DFT results

HISS gives In4TeS3 in Fmm2 a hole mass (harmonic mean over directions) of 0.406 m_e.
Experiment gives LiGaSe2 (I-42d) a band gap of 3.4 eV (powder, optical band gap). WC gives LiGaSe2 in I-42d a calculated band gap of 2.09 eV.